Within optB88-vdW, SnPbGe3SiN8 [Pm] is found to have a formation energy from the elements of 0.05 eV/atom.
Within PET-OMat-S (machine-learned potential), ThPtPb [P-62m] is found to have an elastic modulus C44 of 34.68 GPa, a νH of 0.349, a longitudinal acoustic velocity (polycrystalline average) of 3.311 km/s, an aggregate shear-wave velocity VS of 1.596 km/s and a θD from the mean sound velocity of 183.0 K.
Y2Al3BN6 [Cm] (under 3 GPa) was studied in DFT-r2SCAN (remark: doubtful), where its conduction-band effective mass equals 0.51 mₑ.
Within DFT-PBE, PtNiSi2 [Pmc21] (-3% biaxial strain in the (100) plane) is found to have a largest Si–ligand distance in the first coordination shell of 2.769 Å and a strain perpendicular to the (100) plane of 3.378 %.
Within DFT-PBE, LaIr5 [P6/mmm] is found to have a crystallographic density Dx of 16.80 g cm⁻³, a ⟨dNN⟩ of 2.740 Å, a cell parameter a of 5.382 Å, a unit-cell edge length c of 4.334 Å and an average first-shell bond length around the Ir site of 2.674 Å. As measured, it has a = 5.399, c = 4.203 Å (diffraction).
Within SCAN, rutile NbO2 [P42/mnm] is found to have a mean density of states in a window of roughly ±0.2 eV centred on EF of 0.483 states/eV per atom.
Within DFT-PBE, ordered Sc0.8In0.2N [Immm] (-1.6% isotropic strain within the (010) plane) is found to have a cell volume per atom of 11.5 Å³/atom.
strontium titanium oxide [P4mm] was studied in DFT-PBEsol, where its theoretical lowest direct band-gap energy E_dir equals 2.306 eV. When SrTiO3 (cubic perovskite, Pm-3m) is measured, the smallest direct gap is 3.77 eV (single crystal, 300 K, spectroscopic ellipsometry).
YIn2AlO6 [R3] (-0.8% [0001] uniaxial strain) was studied in SCAN, where its cell volume per atom equals 11.9 Å³/atom.
Within MACE-MPA-0 (machine-learned potential), Mn3Ni3SbP2 [P-6] (-1.2% isotropic strain within the (0001) plane) is found to have an energy difference ΔE with respect to the unstrained lattice of 2.119 meV/atom and an avg. in-plane stress (+ = tension) of -2.291 GPa.
GaAlPN [Pmm2] was studied in PET-OMat-S (machine-learned potential), where its cell volume per atom equals 15.5 Å³/atom.
LaRu2Ge2 [I4/mmm] was studied in DFT-PBE, where its cell volume per atom equals 19.3 Å³/atom.
Within SevenNet-0 (machine-learned potential), PbLaScO4 [I4mm] (+3% uniaxial strain along [001]) is found to have a cell volume per atom of 15.3 Å³/atom.
2H-tungsten(IV) selenide (under 6 GPa) was studied in MACE-MPA-0+D3(BJ) (machine-learned potential), where its cell volume per atom equals 19.0 Å³/atom. In experiments on WSe2 (P63/mmc) at ambient pressure, the volume is 20.15 Å³/atom (diffraction).
Within DFT-PBEsol, barium titanium oxide [Pm-3m] (in the unit cell of PbTiO3) is found to have a theoretical bandgap of 1.87 eV. As measured, unstrained BaTiO3 (Pm-3m) has a band gap of 3.41 eV (thermal gap from high-temperature equilibrium conductivity (above 600 C), conductivity minimum vs PO2).
ordered Zr0.25Ti0.75Si0.5Ge0.5 [Pm] was studied in DFT-r2SCAN, where its crystallographic density Dx equals 5.616 g cm⁻³, its ⟨dNN⟩ equals 2.557 Å, its cell parameter a equals 5.130 Å, its b lattice parameter equals 3.725 Å, its unit-cell edge length c equals 6.751 Å and its β (conventional cell) equals 90.69 deg.
Within DFT-PBE, Ni6Ga6Sb [Immm] is found to have a magnetization M of 0.00 μB/atom.
L21 MnPd2Sb (+1.6% [001] uniaxial strain) was studied in r²SCAN+rVV10, where its theoretical bandgap equals 0.00 eV.
gadolinium monobismuthide [Fm-3m] (+0.8% isotropic strain within the (111) plane) was studied in DFT (LDA) (remark: doubtful), where its mean density of states in a window of roughly ±0.2 eV centred on EF equals 0.158 states/eV per atom and its spin polarization P close to the Fermi level equals 14.95 %.
An ultrathin sheet of Al2NCl was studied in GLLB-SC, where its hole eff. mass (directional harmonic avg.) equals 1.401 mₑ.
Within DFT-PBEsol, ordered Ba0.5Sr0.5TiO3 [Fm-3m] (+1.5% [111] uniaxial strain) (remark: doubtful) is found to have a hole eff. mass (directional harmonic avg.) of 1.137 mₑ.
Within PET-OMat-S+D3(BJ) (machine-learned potential), ZrGeSi4N8 [Pm] (+1% [001] uniaxial strain) is found to have a cell volume per atom of 11.9 Å³/atom.
Mg4TiSiO8 [P3m1] was studied in DFT-PBEsol (remark: doubtful), where its conduction-band effective mass equals 7.53 mₑ.
Within DFT-r2SCAN, Ta5VN3 [Cm] is found to have a theoretical bandgap of 0.00 eV.